DFT results

PdSn3 in Cmce (biaxially strained by +3% in the (100) plane) was studied in PET-OMat-S (machine-learned potential), where its average volume per atom equals 24.4 Å³/atom. In experiments on unstrained PdSn3 (Cmce), the volume is 22.45 Å³/atom (diffraction).